Simulation summary

Calculations on the (110) surface of Na2PS3 (space group C2/m) (5.6 Å film) with DFT-LDA yield a calculated smallest direct gap of 3.134 eV.
With HSE06@PBE, we obtain for ordered Sn0.5Si0.5C (space group P63mc, no. 186) a calculated smallest direct gap of 3.062 eV.
Calculations on the (1 1 0) facet of zinc-blende Si0.5Ge0.5 (9.8 Å film, hydrogen-capped) with HSE06@PBE yield a calculated smallest direct gap of 1.745 eV.
Calculations on the (0 1 0) facet of KHS (space group P21/m, no. 11) (9.7 Å film) with hybrid DFT (HSE06) yield a calculated smallest direct gap of 4.209 eV.
Measurements on CdSe0.6Te0.4 (hexagonal, P63mc) find a band gap of 1.55 eV (film, optical absorption). With HSE06@PBE, we obtain for ordered CdSe0.6Te0.4 (space group Imm2, no. 44) a calculated smallest direct gap of 0.941 eV.
Measurements on bulk GaP (F-43m) find a smallest direct gap of 2.77 eV (E0 transition). With HSE06@PBE, we obtain for the (1 1 0) facet of zinc-blende GaP (space group F-43m, no. 216) (11.5 Å film) a calculated smallest direct gap of 2.444 eV.
In experiments on CdS (hexagonal, P63mc), the band gap is 2.42 eV. With hybrid DFT (HSE06), we obtain for rock-salt CdS a calculated smallest direct gap of 3.035 eV.
With PW91, we obtain for the (1 0 0) facet of ordered InTe0.5S0.5 (space group Pmn21, no. 31) (4.2 Å film) a calculated smallest direct gap of 1.178 eV.
Calculations on the (10-10) facet of NaBaP (space group P-62m, no. 189) (20.4 Å film) with DFT (PBEsol) yield a calculated smallest direct gap of 0.597 eV.
With DFT (PBEsol), we obtain for the (1 0 0) facet of Na4ZrCO6 (space group C2, no. 5) (14.0 Å film) a calculated smallest direct gap of 3.174 eV.
Experiment gives bulk Sb2S3 (Pnma) a smallest direct gap of 1.72 eV (single crystal, direct, optical absorption). Calculations on a sheet of Sb2S3 (space group C2/m) (2 layers) with HSE06@PBE yield a calculated smallest direct gap of 1.697 eV.
Calculations on GeSi5 (space group P3m1) with GLLB-SC yield a calculated smallest direct gap of 1.971 eV.
With HSE06@PBE, we obtain for Ga3PAs2 (space group I-4m2, no. 119) a calculated smallest direct gap of 1.710 eV.
Calculations on the (1 0 0) facet of AlTaO4 (space group I-4m2, no. 119) (5.7 Å film) with HSE06@PBE yield a calculated smallest direct gap of 3.905 eV.
Calculations on the (11-20) facet of CuYOS (space group R3m, no. 160) (7.6 Å film) with DFT (PBEsol) yield a calculated smallest direct gap of 1.815 eV.
With rSCAN, we obtain for the (0 0 1) facet of MgHf2O5 (space group Cmcm, no. 63) (10.4 Å film) a calculated smallest direct gap of 4.333 eV.
Measurements on MgSiP2 (chalcopyrite, I-42d) find a band gap of 2.34 eV (UV-vis-NIR transmittance). With DFT (r2SCAN), we obtain for MgSiP2 (space group Pna21, no. 33) a calculated smallest direct gap of 2.227 eV.
Calculations on a (001) film of ordered Zr0.5Ti0.5O2 (about 8 Å thick ({001} on the underlying tetragonal axes), with Se for the outermost O) with hybrid DFT (HSE06) yield a calculated smallest direct gap of 1.928 eV.
Calculations on the (10-10) surface of Li2HfF6 (space group P-31m) (12.9 Å film) with DFT (r2SCAN) yield a calculated smallest direct gap of 8.356 eV.
Experimentally, In0.5Ga0.5N (alloy, wurtzite, P63mc) has a band gap of 1.75 eV (film, 295 K, optical absorption). Calculations on ordered In0.5Ga0.5N (space group Pmn21, no. 31) with HSE06@PBE yield a calculated smallest direct gap of 1.490 eV.
Experimentally, bulk CsCl (Pm-3m) has a band gap of 8.3 eV. Calculations on the (1 1 0) facet of rock-salt CsCl (space group Fm-3m, no. 225) (22.5 Å film) with DFT (PBEsol) yield a calculated smallest direct gap of 4.190 eV.
With HSE06@PBE, we obtain for alpha-LiSiNO a calculated smallest direct gap of 7.068 eV.
With hybrid DFT (HSE06), we obtain for a sheet of MoSeTe (space group P3m1, no. 156) (2 layers) a calculated smallest direct gap of 1.323 eV.
Experimentally, bulk BPS4 (alloy, Ibam) has a band gap of 3.3 eV (UV-vis-NIR spectroscopy). Calculations on the (100) surface of BPS4 (space group I-4) (7.9 Å film) with DFT-LDA yield a calculated smallest direct gap of 2.094 eV.
In the lab, CuAlSe2 (I-42d) shows a band gap of 2.72 eV (298 K, direct). With GLLB-SC, we obtain for chalcopyrite CuAlSe2 a calculated smallest direct gap of 2.517 eV.
With HSE06@PBE, we obtain for Na2Be2O3 (space group P21/c, no. 14) a calculated smallest direct gap of 6.230 eV.
With HSE06@PBE, we obtain for the (11-20) facet of ordered AlP0.5Sb0.5 (space group P3m1, no. 156) (10.2 Å film) a calculated smallest direct gap of 1.853 eV.
In experiments on SnS2 (P-3m1), the smallest direct gap is 2.88 eV (optical measurement). Calculations on SnS2 (space group Fd-3m, no. 227) with DFT (PBE) yield a calculated smallest direct gap of 1.266 eV.
In the lab, bulk Bi2S1.5Te1.5 (alloy, R-3m) shows a band gap of 0.2 eV (ARPES at 10-80 K). Calculations on a sheet of ordered Bi2S1.5Te1.5 (space group C2/m, no. 12) (2 layers) with hybrid DFT (HSE06) yield a calculated smallest direct gap of 0.494 eV.
Calculations on the (11-20) facet of ordered AlP0.5As0.5 (space group R3m, no. 160) (9.9 Å film) with rSCAN yield a calculated smallest direct gap of 1.524 eV.
In experiments on Ga0.25Al0.75N (alloy, wurtzite, P63mc), the band gap is 5.25 eV (film, 300 K, deep-UV photoluminescence). Calculations on ordered Ga0.25Al0.75N (space group Cm, no. 8) with HSE06@PBE yield a calculated smallest direct gap of 4.661 eV.
With DFT-LDA, we obtain for a sheet of Ge2Sc2Se5 (space group P-3m1, no. 164) (1 layer) a calculated smallest direct gap of 1.028 eV.